Calculated properties

[PBEsol] Hg2SO4 (P2/c): E_form = -1.0 eV/atom; vs measured: formation enthalpy = -1.0986 eV/atom (298 K)
[PBEsol, at 300 K with vibrations, on the crystal relaxed again in that] B2 nickel monoaluminide: atomic volume = 12 Å³/atom; vs measured: volume = 11.96 Å³/atom (diffraction)
[BLYP] ZrCuCsS₃ (No. 63): E_form = -1.3 eV/atom
[r²SCAN+D4] iridium disulfide (No. 62): atomic volume = 17 Å³/atom; vs measured: volume = 16.54 Å³/atom (diffraction)
[HSE06] Tl2TeBr6 (P4/mnc): lattice parameter a = 7.555 Å, c-axis lattice parameter = 11.198 Å; vs measured: a = 7.468 Å (X-ray powder diffraction)
[r²SCAN+rVV10] rutile zinc fluoride: calculated band gap = 4.2 eV; vs measured: band gap = 7.0 eV
[PBE+D3] kotoite-type magnesium orthoborate: atomic volume = 9 Å³/atom; vs measured: volume = 9.29 Å³/atom (diffraction)
[r²SCAN] KInSe2 (C2/c): lattice parameter a = 11.546 Å, lattice constant b = 11.551 Å, c-axis lattice parameter = 15.736 Å, ∠(a, c) = 100.53 °
[BEEF-vdW] ammonium dihydrogen arsenate (No. 122): E_form = -0.8 eV/atom; vs measured: formation enthalpy = -1059.8 kJ/mol, or -0.91534 eV/atom (single crystal, 298.15 K)
[PBE] cubic cobalt(II,III) oxide: Co spin magnetic moment ms = 2.13 μB; vs measured: ordered moment = 3.02 μB (normal spinel, for Co)
[r²SCAN] strontium thiogallate (No. 70): E_form = -1.4 eV/atom
[r²SCAN+rVV10] half-Heusler titanium nickel tin: calculated band gap = 0.6 eV
[r²SCAN+D3] alpha-gallium telluride: atomic volume = 31 Å³/atom; vs measured: volume = 29.94 Å³/atom (diffraction)
[LAK] Na2B8O13 (P21/c): E_form = -2.5 eV/atom; vs measured: formation enthalpy = -2.6599 eV/atom (298 K)
[optB86b-vdW] NaB₁₅ (No. 74): atomic volume = 8 Å³/atom; vs measured: volume = 7.92 Å³/atom (diffraction)
[MACE-MPA-0 (a learned potential that was trained on PBE), at its own relaxed structure and not DFT's] zinc-blende ZnSe (F-43m): E_form = -0.7 eV/atom; vs measured: formation enthalpy = -163.2 kJ/mol (zincblende, 300 K)